Calculated properties

At the r²SCAN level, cubic TlPd$_{3}$O$_{4}$ (space group Fm$\bar{3}$m) shows a mean atomic volume of 13.9 Å³/atom.
According to r2SCANh, triclinic LiIn$_{7}$V$_{7}$O$_{28}$(ClO$_{4}$) (space group P1) has a mean atomic volume of 13.3 Å³/atom.
At the r²SCAN level, trigonal Ni$_{2}$BeSi$_{2}$ (space group P$\bar{3}$m1) shows a mean atomic volume of 11.2 Å³/atom.
According to r²SCAN, tetragonal BaLaPd$_{4}$Ge$_{2}$Si$_{2}$ (space group P4/mmm) has a mean atomic volume of 20.1 Å³/atom.
At the r²SCAN level, Zr3Ge2O10 (space group I41/a) shows a mean atomic volume of 10.7 Å³/atom.
According to r²SCAN, tetragonal Zr$_{3}$Sb (space group P4$_{2}$/n) has a mean atomic volume of 23.2 Å³/atom.
At the r²SCAN level, tetragonal SrZnO$_{2}$ (space group P4/mmm) shows a mean atomic volume of 13.8 Å³/atom. When SrZnO2 (Pnma) is measured, the volume is 13.90 Å³/atom (diffraction).
At the HSEsol level, KMg16Zn15Te31I (space group Cm) shows a mean atomic volume of 31.2 Å³/atom.
At the r²SCAN level, cubic Li$_{3}$LuN$_{2}$ (space group Ia$\bar{3}$) shows a mean atomic volume of 11.2 Å³/atom.
At the r²SCAN level, CuScTi2S6 (space group I41/amd) shows a mean atomic volume of 19.3 Å³/atom.
According to r2SCANh, Ba2MgGe2 (space group P4/mbm) has a mean atomic volume of 31.2 Å³/atom.
According to r²SCAN, tetragonal Mg$_{3}$BN$_{3}$ (space group P4/mmm) has a mean atomic volume of 10.7 Å³/atom. As measured, Mg3BN3 (P63/mmc) has a volume of 12.46 Å³/atom (diffraction).
At the r²SCAN level, CaYGe3 (space group P21/m) shows a mean atomic volume of 22.7 Å³/atom.
At the r2SCAN+rVV10 level, monoclinic Ta$_{2}$SbSe$_{2}$ (space group P2$_{1}$/m) shows a mean atomic volume of 21.2 Å³/atom.
According to r²SCAN, trigonal Hf$_{2}$Au$_{2}$N (space group P$\bar{3}$m1) has a mean atomic volume of 16.4 Å³/atom.
At the r²SCAN level, hexagonal BaGa(BO$_{3}$)F$_{2}$ (space group P6$_{3}$/m) shows a mean atomic volume of 12.4 Å³/atom. Experiment gives BaGa(BO3)F2 (P63/m) a volume of 12.54 Å³/atom (diffraction).
At the r²SCAN level, rhombohedral Ni$_{4}$Ga$_{3}$Te (space group R3m) shows a mean atomic volume of 14.4 Å³/atom.
At the r²SCAN level, CsNi10Ge6 (space group P4/mmm) shows a mean atomic volume of 18.1 Å³/atom.
At the r²SCAN level, Ba3InIrO3 (space group P4/nmm) shows a mean atomic volume of 21.3 Å³/atom.
At the r²SCAN level, Fe$_{2}$AlB$_{2}$ MAB phase shows a mean atomic volume of 9.1 Å³/atom. Measurements on Fe2AlB2 (Cmmm) find a volume of 9.28 Å³/atom (diffraction).
At the r2SCAN+rVV10 level, CsKAgNbS4 (space group C2/c) (no spin) shows a mean atomic volume of 29.2 Å³/atom.
At the r2SCAN+U level, trigonal LiCa$_{7}$Mn$_{8}$Te$_{8}$O$_{48}$ (space group P312) shows a mean atomic volume of 12.3 Å³/atom.
At the r²SCAN level, RuAl2 (space group P6222) shows a mean atomic volume of 13.8 Å³/atom.
At the r2SCAN+rVV10 level, Ba2ZnSi3 (space group P6/mmm) shows a mean atomic volume of 25.5 Å³/atom.
At the r²SCAN level, orthorhombic NbMoFeCoSi$_{2}$ (space group Pmn2$_{1}$) shows a mean atomic volume of 13.0 Å³/atom.
According to optB86b-vdW, rhombohedral Sc$_{6}$TaTe$_{7}$I$_{7}$ (space group R32) has a mean atomic volume of 33.5 Å³/atom.
According to r²SCAN, trigonal IrPd$_{7}$Sb$_{8}$ (space group P$\bar{3}$m1) has a mean atomic volume of 20.5 Å³/atom.
At the r²SCAN level, trigonal V$_{4}$Au$_{2}$C$_{3}$ (space group P$\bar{3}$m1) shows a mean atomic volume of 11.4 Å³/atom.
At the r²SCAN level, Ta3In (space group P4/nmm) shows a mean atomic volume of 19.3 Å³/atom.
At the HSEsol level, monoclinic Cu$_{2}$GeS$_{3}$ shows a mean atomic volume of 17.9 Å³/atom.
At the r2SCAN+rVV10 level, NiAs-type ZrTe (space group P63/mmc) shows a mean atomic volume of 23.8 Å³/atom. Measurements on ZrTe (P63/mmc) find a volume of 22.49 Å³/atom (diffraction).
According to r2SCAN+rVV10, orthorhombic ordered Ba$_{0.5}$Ca$_{0.5}$SiN$_{2}$ (space group Pbcm) has a mean atomic volume of 13.8 Å³/atom.